| Compound | Space group | Case | observed | Functional | Remark | Result |
|---|---|---|---|---|---|---|
| LiMg2Pt | Fm-3m | (111)-plane biaxial strain: -1% | - | GGA-PBE | - | lattice parameter a 6.392 Å; density 6.375 g cm⁻³; mean NN distance 2.758 Å; shortest Li–neighbor distance in the first coordination shell 2.758 Å; longest Li–X distance (X = first-shell neighbor) 2.796 Å; out-of-plane strain ε⊥ for the (111) orientation 0.488 % |
| Na2SrSnO4 | P-6m2 | +1.6% uniaxial strain along [0001] | - | PET-MAD-S 1.6+D3(BJ) (machine-learned potential) | - | strain energy Es 1.881 meV/atom; applied uniaxial stress (σ > 0 for tension) 2.263 GPa |
| IrAsI | - | sheet, under an in-plane biaxial strain of +1.5% | - | GGA-PBEsol | - | electronic density of states near the Fermi level (within about 0.2 eV) 0.846 states/eV per atom |
| InGa2AlSb4 | Pmm2 | at 4 GPa | - | GGA-PBEsol | - | volume 28.1 Å3/atom |
| GaAlAsSb | R3m | (0001)-plane biaxial strain: +1.6% | - | GGA-PBE | - | frequency of the lowest Γ-point optical mode (negative values denote imaginary frequencies) 56.28 1/cm |
| HfMoCN | P3m1 | - | - | MACE-MPA-0 (machine-learned potential) | - | volume 11.5 Å3/atom |
| ordered Hf0.5Ti0.5N | P4/mmm | +1.6% axial strain in the [110] direction | - | PET-OMat-S (machine-learned potential) | - | strain energy Es 3.696 meV/atom; applied uniaxial stress (σ > 0 for tension) 6.734 GPa |
| NiPt | P-6m2 | +2.4% axial strain in the [0001] direction | unstrained Ni0.5Pt0.5 (alloy, Fm-3m): ordered moment = 0.28 μB (for Ni, magnetic diffuse neutron scattering) | r2SCAN meta-GGA | - | electronic density of states near the Fermi level (within about 0.2 eV) 1.253 states/eV per atom; average electron speed at the Fermi level 2.999 10⁵ m/s; near-EF spin polarization -70.88 %; maximum local spin moment 0.915 μ_B; applied uniaxial stress (σ > 0 for tension) 6.395 GPa |
| BaGeBr4 | P4/nmm | - | - | DFT-LDA | doubtful: it includes the strain energy of another functional's geometry | formation energy from the elements -1.62 eV/atom |
| AgInAsI | R3m | (11-20)-plane biaxial strain: -1.5% | - | rev-vdW-DF2 | doubtful: the gap is so narrow that the bands may be crossed or inverted | calculated minimum direct band gap 0.064 eV |
| Cu2FCl | P4/mmm | under 8 GPa | - | GGA-PBEsol | - | calculated E_gap 0.00 eV |
| CsLiMnO3 | Cmcm | - | - | PBE+U | - | lattice parameter a 5.505 Å; b 13.41 Å; c 5.446 Å |
| LiB | P63/mmc | - | - | GGA-PBE | - | volume 10.8 Å3/atom |
| ordered Si1.5Ge0.5C | P3m1 | - | - | DFT-LDA | - | volume 12.6 Å3/atom |
| Al4NPAs2 | R3m | in the unit cell of Ga4NPAs2 | - | r2SCAN meta-GGA | - | mean NN distance 2.233 Å; Al-site bond distance averaged over the first neighbor shell 2.317 Å |
| Ca2FeTaO6 | P4/mmm | - | - | GGA-PBE | - | magnetic moment per atom 0.26 μB per atom |
| LiAsSe2 | C2/m | relaxed from C2/m | - | PET-MAD-S 1.6 (machine-learned potential) | - | Hill shear modulus 14.81 GPa; Hill Young's modulus EH 36.21 GPa; ν (Hill average) 0.222; polycrystalline longitudinal sound velocity 3.056 km s⁻¹; S-wave velocity of the polycrystalline material 1.826 km s⁻¹; Debye temperature derived from elastic moduli 213.4 K |
| Ca2AuN | Fm-3m | under 10 GPa | - | LAK | - | electron effective mass 0.17 m_e |
| ordered W0.5Mo0.5Te2 | - | sheet, under an in-plane biaxial strain of -0.8% | - | RPBE | - | electron effective mass 0.43 m_e |
| ordered GaAs0.875P0.125 | P3m1 | (0001)-plane biaxial strain: -1.6% | - | GGA-PBEsol | - | frequency of the lowest Γ-point optical mode (negative values denote imaginary frequencies) 30.19 1/cm |
| NaInZnO2 | I4mm | at 7.5 GPa | - | SevenNet-l3i5 (machine-learned potential) | - | volume 13.5 Å3/atom |
| AuAsO2 | R-3m | in the unit cell of AuSbO2 | - | GGA-PBE | - | mean NN distance 2.146 Å; average of the 6 shortest interatomic distances from the As site 2.328 Å |
| InTaS2Se2 | - | sheet | - | GGA-PBE | doubtful | electron affinity (EA) 5.21 eV |
| AlB2N3 | Imm2 | [010], [001] shear strain component = +2.25% | - | mBJ | - | calculated E_gap 4.54 eV |